DFT results

When La₂Te₃ (space group R-3c) is calculated with HSE06, the computed minimum direct band gap is 1.54 eV. In the lab, La2Te3 (I-43d) shows a band gap of 1.4 eV.
We ran r²SCAN+U on Cu2FeVO4 (space group C2/m) and found that its mass density is 5.45 g/cc and its energy above the convex hull of competing phases is 29 meV atom⁻¹.
We ran HSE06 on Li3Zn2B2O5(BO3) (space group Amm2) and found that its computed minimum direct band gap is 5.52 eV.
When MgAl₂S₄ (space group Pc) is calculated with an optimally tuned hybrid (PBE-based), the computed optimally tuned hybrid-functional separation between the lowest direct gap and the fundamental gap is 0.00 eV, the short-range HFX fraction αSR (tuned) is 37.8 % and the second central moment of the Wannier function used in the tuning procedure is 1.94 Å².
We ran PBE on Li4Rh2PbGe (space group I-42d) and found that its magnetic moment is 0.0 μ_B/atom.
We ran PBE on Na2CuP (space group Cmcm) and found that its V/N is 20 A^3/atom. Experimentally, Na2CuP (Cmcm) has a volume of 20.05 Å³/atom (diffraction).
We ran r2SCAN on Hg2RhTaO6 (space group R-3) and found that its V/N is 12 A^3/atom.
When K₄NaMn₆Sb₆ (space group I4/mmm) is calculated with PBE, the formation energy from the elements is -0.2 eV atom⁻¹.
We ran r2SCAN on Zr₃MnSb₅ (space group P6₃/mcm) and found that its formation energy from the elements is -0.4 eV atom⁻¹.
When CsCo₂O(BO₃) (space group P-62c) is calculated with r2SCAN, the transport spin polarization for the optimal current direction is 0.0 %, the largest altermagnetic band splitting is 0.00 eV, the avg. altermagnetic splitting ΔE_avg is 0.000 eV and the altermagnetic (AM) stabilisation energy ΔE = min(E_non-AM) − min(EAM) is -2.0 meV per magnetic atom.
We ran PBE on Cs5GdS4 (space group P42mc) and found that its formation energy from the elements is -1.3 eV atom⁻¹.
We ran r2SCAN on L10 NiCu and found that its shear modulus G is 70 GPa and its Young's modulus (Y) is 188 GPa. In the lab, Cu0.5Ni0.5 (alloy, Fm-3m) shows a Young's modulus of 200 GPa (film, homogeneous annealed foil, (111) texture, in-plane, microtensile test).